Simulation summary

| compound | symmetry | method | formation energy from the elements [eV/atom] | experiment |
|---|---|---|---|---|
| MgNi2Cl6 | C2/m | r2SCAN+U | -1.41 | - |
| Al2Se3 | Cc | HSEsol | -0.98 | formation enthalpy = -1.175 eV/atom (powder, 298 K, tabulated standard enthalpy of formation) |
| LuIr3Be2 | P6/mmm | PBE | -0.63 | - |
| Dy2MgGe2 | P4/mbm | PBE | -0.78 | - |